First-principles data

PET-OMAD-S (machine-learned potential) gives hexagonal PtAg (P-6m2, #187) an arithmetic mean of the Voigt and Reuss shear moduli of 55.99 GPa, a modulus of elasticity (Hill average) of 152.2 GPa, an elastic stiffness coefficient c11 of 321.0 GPa, an elastic stiffness coefficient c12 of 147.8 GPa, an elastic stiffness coefficient c13 of 110.6 GPa and an elastic stiffness coefficient c33 of 256.8 GPa.
PET-OMat-S (machine-learned potential) gives Ca4Ir2Pt2C3N (Fmmm) an arithmetic mean of the Voigt and Reuss shear moduli of 42.51 GPa, a modulus of elasticity (Hill average) of 111.1 GPa, a ν (Hill average) of 0.307, an isotropic aggregate V_P of 4.440 km/s, a polycrystalline transverse sound velocity of 2.343 km/s and a θ_D from elastic constants of 299.8 K.
PET-MAD-S 1.6 (machine-learned potential) gives orthorhombic ordered PbS0.25Se0.75 (Pmmm, #47) an arithmetic mean of the Voigt and Reuss shear moduli of 23.43 GPa, a modulus of elasticity (Hill average) of 60.69 GPa, a ν (Hill average) of 0.295, an isotropic aggregate V_P of 3.196 km/s, a polycrystalline transverse sound velocity of 1.723 km/s and a θ_D from elastic constants of 186.7 K.
SevenNet-0 (machine-learned potential) predicts that tetragonal ZrIrNiSi2 (I-4m2, #119) has an arithmetic mean of the Voigt and Reuss shear moduli of 42.01 GPa, a modulus of elasticity (Hill average) of 117.3 GPa, an elastic stiffness coefficient c11 of 225.2 GPa, an elastic stiffness coefficient c12 of 151.6 GPa, an elastic stiffness coefficient c13 of 169.4 GPa and an elastic stiffness coefficient c33 of 278.8 GPa.
PET-OMat-S (machine-learned potential) gives rhombohedral LaPd2Sn (R-3m, #166) an arithmetic mean of the Voigt and Reuss shear moduli of 28.61 GPa, a modulus of elasticity (Hill average) of 76.53 GPa, an elastic stiffness coefficient c11 of 138.2 GPa, an elastic stiffness coefficient c12 of 65.75 GPa, an elastic stiffness coefficient c13 of 51.48 GPa and an elastic stiffness coefficient c33 of 104.1 GPa.
PBEsol predicts that NaMgAsO4 (I-4) has an arithmetic mean of the Voigt and Reuss shear moduli of 17.47 GPa, a modulus of elasticity (Hill average) of 46.42 GPa, an elastic stiffness coefficient c11 of 76.10 GPa, an elastic stiffness coefficient c12 of 32.96 GPa and an elastic stiffness coefficient c13 of 36.33 GPa.
PBEsol predicts that rhombohedral Li3TaSSe3 (R3m, #160) has an arithmetic mean of the Voigt and Reuss shear moduli of 5.69 GPa, a modulus of elasticity (Hill average) of 14.42 GPa, an elastic stiffness coefficient c11 of 17.19 GPa, an elastic stiffness coefficient c12 of 4.72 GPa, an elastic stiffness coefficient c13 of 8.59 GPa and an elastic stiffness coefficient c33 of 14.89 GPa.
r2SCAN gives cotunnite-type calcium dihydride an arithmetic mean of the Voigt and Reuss shear moduli of 35.33 GPa, a modulus of elasticity (Hill average) of 85.48 GPa, a ν (Hill average) of 0.210, an isotropic aggregate V_P of 6.992 km/s and a polycrystalline transverse sound velocity of 4.237 km/s.
PET-MAD-S 1.6 (machine-learned potential) gives hexagonal Ti3C2P (P63/mmc, #194) an arithmetic mean of the Voigt and Reuss shear moduli of 149.4 GPa, a modulus of elasticity (Hill average) of 358.2 GPa, an elastic stiffness coefficient c11 of 367.6 GPa, an elastic stiffness coefficient c12 of 104.4 GPa, an elastic stiffness coefficient c13 of 114.5 GPa and an elastic stiffness coefficient c33 of 381.6 GPa.
MACE-MPA-0 (machine-learned potential) predicts that K2Sn2TeSe5 (P1) has an arithmetic mean of the Voigt and Reuss shear moduli of 5.71 GPa, a modulus of elasticity (Hill average) of 15.17 GPa, a ν (Hill average) of 0.329, an isotropic aggregate V_P of 2.363 km/s, a polycrystalline transverse sound velocity of 1.193 km/s and a θ_D from elastic constants of 122.1 K.
PET-OMat-S (machine-learned potential) predicts that LaScO3 (P21/m) has an arithmetic mean of the Voigt and Reuss shear moduli of 42.61 GPa, a modulus of elasticity (Hill average) of 110.0 GPa, a ν (Hill average) of 0.291, an isotropic aggregate V_P of 5.526 km/s, a polycrystalline transverse sound velocity of 2.999 km/s and a θ_D from elastic constants of 393.2 K.
MACE-MPA-0 (machine-learned potential) gives rhombohedral La2BCl (R-3m, #166) an arithmetic mean of the Voigt and Reuss shear moduli of 26.11 GPa, a modulus of elasticity (Hill average) of 65.86 GPa, an elastic stiffness coefficient c11 of 81.57 GPa, an elastic stiffness coefficient c12 of 28.65 GPa, an elastic stiffness coefficient c13 of 28.56 GPa and an elastic stiffness coefficient c33 of 78.70 GPa.
PET-MAD-S 1.6 (machine-learned potential) predicts that cubic LiCu3TiS4 (P-43m, #215) has an arithmetic mean of the Voigt and Reuss shear moduli of 28.43 GPa, a modulus of elasticity (Hill average) of 72.83 GPa, an elastic stiffness coefficient c11 of 104.1 GPa, an elastic stiffness coefficient c12 of 31.04 GPa, an elastic stiffness coefficient c44 of 24.03 GPa and a ν (Hill average) of 0.281.
LDA gives tetragonal AgHg2InTe4 (I-42m, #121) an arithmetic mean of the Voigt and Reuss shear moduli of 15.10 GPa, a modulus of elasticity (Hill average) of 40.98 GPa, an elastic stiffness coefficient c11 of 59.62 GPa, an elastic stiffness coefficient c12 of 41.79 GPa, an elastic stiffness coefficient c13 of 41.78 GPa and an elastic stiffness coefficient c33 of 58.93 GPa.
PBEsol gives monoclinic Ra2SrWO6 (C2/m, #12) an arithmetic mean of the Voigt and Reuss shear moduli of 24.40 GPa, a modulus of elasticity (Hill average) of 68.26 GPa, a ν (Hill average) of 0.399, an isotropic aggregate V_P of 4.133 km/s and a polycrystalline transverse sound velocity of 1.696 km/s.
When GaN (P63mc) is measured, the shear modulus is 123 GPa (isotropic average of measured elastic constants) and the Young's modulus is 295 GPa (nanoindentation). PBEsol predicts that GaN (Cmc21) has an arithmetic mean of the Voigt and Reuss shear moduli of 108.0 GPa, a modulus of elasticity (Hill average) of 271.9 GPa, an elastic stiffness coefficient c11 of 345.3 GPa, an elastic stiffness coefficient c12 of 127.5 GPa, an elastic stiffness coefficient c13 of 91.40 GPa and an elastic stiffness coefficient c33 of 384.4 GPa.
Experiment gives LiF (Fm-3m) a shear modulus of 45 GPa, a Young's modulus of 91 GPa, a C11 of 112 GPa (rocksalt), a C12 of 46 GPa (293 K), a C44 of 63.5 GPa (293 K) and a Poisson's ratio of 0.23 (polycrystal, 298 K). PBEsol predicts that cubic LiF (lithium fluoride) (Fm-3m, #225) has an arithmetic mean of the Voigt and Reuss shear moduli of 53.74 GPa, a modulus of elasticity (Hill average) of 130.0 GPa, an elastic stiffness coefficient c11 of 132.6 GPa, an elastic stiffness coefficient c12 of 45.49 GPa, an elastic stiffness coefficient c44 of 61.84 GPa and a ν (Hill average) of 0.209.
MACE-MPA-0 (machine-learned potential) predicts that Bi2Te2O7 (C2/m) has an arithmetic mean of the Voigt and Reuss shear moduli of 13.15 GPa, a modulus of elasticity (Hill average) of 32.68 GPa, a ν (Hill average) of 0.243, an isotropic aggregate V_P of 2.390 km/s, a polycrystalline transverse sound velocity of 1.393 km/s and a θ_D from elastic constants of 177.2 K.
PBEsol gives In2GaP2Sb (Cm) an arithmetic mean of the Voigt and Reuss shear moduli of 31.21 GPa, a modulus of elasticity (Hill average) of 79.88 GPa, a ν (Hill average) of 0.280, an estimated Vickers hardness (empirical correlation) of 4.713 GPa, an isotropic aggregate V_P of 4.469 km/s and a polycrystalline transverse sound velocity of 2.471 km/s.
PET-MAD-S 1.6+D3(BJ) (machine-learned potential) gives tetragonal Sr2YAgF8 (I4/mmm, #139) an arithmetic mean of the Voigt and Reuss shear moduli of 35.53 GPa, a modulus of elasticity (Hill average) of 92.95 GPa, an elastic stiffness coefficient c11 of 123.2 GPa, an elastic stiffness coefficient c12 of 59.46 GPa, an elastic stiffness coefficient c13 of 52.95 GPa and an elastic stiffness coefficient c33 of 151.0 GPa.
MACE-MPA-0 (machine-learned potential) gives BaCa3Ag4Sn4 (C2) an arithmetic mean of the Voigt and Reuss shear moduli of 21.20 GPa, a modulus of elasticity (Hill average) of 53.69 GPa, a maximum zone-centre phonon frequency ω_max of the modelled cell of 143.9 1/cm, a BaAgSn–CaAgSn mixing energy (Imm2 endmembers as reference) of 14.28 meV per atom, a ν (Hill average) of 0.266 and an isotropic aggregate V_P of 3.322 km/s.
r2SCAN gives orthorhombic ordered CaAuAs0.25P0.75 (Imm2, #44) an arithmetic mean of the Voigt and Reuss shear moduli of 38.06 GPa, a modulus of elasticity (Hill average) of 97.72 GPa, a maximum zone-centre phonon frequency ω_max of the modelled cell of 312.0 1/cm, a ν (Hill average) of 0.284, an isotropic aggregate V_P of 4.162 km/s and a polycrystalline transverse sound velocity of 2.286 km/s.
PBEsol predicts that trigonal Ca3As2 (tricalcium diarsenide) (P-3m1, #164) has an arithmetic mean of the Voigt and Reuss shear moduli of 15.27 GPa, a modulus of elasticity (Hill average) of 39.69 GPa, an elastic stiffness coefficient c11 of 79.13 GPa, an elastic stiffness coefficient c12 of 35.97 GPa and an elastic stiffness coefficient c13 of 36.70 GPa.
PBEsol predicts that rhombohedral ordered Hg0.5Cd0.5S0.5Te0.5 (R3m, #160) has an arithmetic mean of the Voigt and Reuss shear moduli of 13.96 GPa, a modulus of elasticity (Hill average) of 38.15 GPa, an elastic stiffness coefficient c11 of 69.63 GPa, an elastic stiffness coefficient c12 of 36.19 GPa, an elastic stiffness coefficient c13 of 33.90 GPa and an elastic stiffness coefficient c33 of 81.17 GPa.
MACE-MPA-0 (machine-learned potential) predicts that Mg4SSeTe2 (R3m) has an arithmetic mean of the Voigt and Reuss shear moduli of 15.70 GPa, a modulus of elasticity (Hill average) of 42.26 GPa, an elastic stiffness coefficient c11 of 69.96 GPa, an elastic stiffness coefficient c12 of 34.58 GPa, an elastic stiffness coefficient c13 of 30.33 GPa and an elastic stiffness coefficient c33 of 81.69 GPa.
PET-OMAD-S (machine-learned potential) predicts that orthorhombic AgPd3Al3 (Imm2, #44) has an arithmetic mean of the Voigt and Reuss shear moduli of 35.92 GPa, a modulus of elasticity (Hill average) of 98.70 GPa, a maximum zone-centre phonon frequency ω_max of the modelled cell of 332.9 1/cm, an Ag4Al3–Pd4Al3 mixing energy (Immm endmembers as reference) of -43.33 meV per atom, a ν (Hill average) of 0.374 and an isotropic aggregate V_P of 4.689 km/s.
PBEsol predicts that orthorhombic Bi4O4TeSe (Cmmm, #65) has an arithmetic mean of the Voigt and Reuss shear moduli of 36.82 GPa, a modulus of elasticity (Hill average) of 96.27 GPa, a maximum zone-centre phonon frequency ω_max of the modelled cell of 452.2 1/cm, a Bi2O2Se–Bi2O2Te mixing energy (I4/mmm endmembers as reference) of 8.259 meV per atom, a ν (Hill average) of 0.307 and an isotropic aggregate V_P of 3.710 km/s.
PBEsol predicts that orthorhombic Ga2AlPSb2 (Imm2, #44) has an arithmetic mean of the Voigt and Reuss shear moduli of 34.78 GPa, a modulus of elasticity (Hill average) of 87.66 GPa, a ν (Hill average) of 0.260, an estimated Vickers hardness (empirical correlation) of 5.252 GPa and an isotropic aggregate V_P of 4.748 km/s.
PET-OMat-S+D3(BJ) (machine-learned potential) predicts that triclinic GaSbSSe3 (P1, #1) has an arithmetic mean of the Voigt and Reuss shear moduli of 16.79 GPa, a modulus of elasticity (Hill average) of 39.91 GPa, a ν (Hill average) of 0.189, an isotropic aggregate V_P of 3.026 km/s, a polycrystalline transverse sound velocity of 1.875 km/s and a θ_D from elastic constants of 206.0 K.
SevenNet-l3i5 (machine-learned potential) predicts that tetragonal YInOSe2 (P4/nmm, #129) has an arithmetic mean of the Voigt and Reuss shear moduli of 21.58 GPa, a modulus of elasticity (Hill average) of 58.44 GPa, a ν (Hill average) of 0.354, an isotropic aggregate V_P of 4.066 km/s, a polycrystalline transverse sound velocity of 1.933 km/s and a θ_D from elastic constants of 232.0 K.
SevenNet-l3i5 (machine-learned potential) predicts that trigonal Ag3ZnAl6 (P-3m1, #164) (remark: doubtful: the cell is unstable against strain in DFT) has an arithmetic mean of the Voigt and Reuss shear moduli of 13.93 GPa, a modulus of elasticity (Hill average) of 39.51 GPa, an elastic stiffness coefficient c11 of 91.15 GPa, an elastic stiffness coefficient c12 of 72.72 GPa, an elastic stiffness coefficient c13 of 69.75 GPa and an elastic stiffness coefficient c33 of 132.7 GPa.
MACE-MPA-0 (machine-learned potential) gives tetragonal MgScZr (P4/nmm, #129) an arithmetic mean of the Voigt and Reuss shear moduli of 28.03 GPa, a modulus of elasticity (Hill average) of 70.50 GPa, an elastic stiffness coefficient c11 of 107.9 GPa, an elastic stiffness coefficient c12 of 4.13 GPa, an elastic stiffness coefficient c13 of 38.77 GPa and an elastic stiffness coefficient c33 of 59.41 GPa.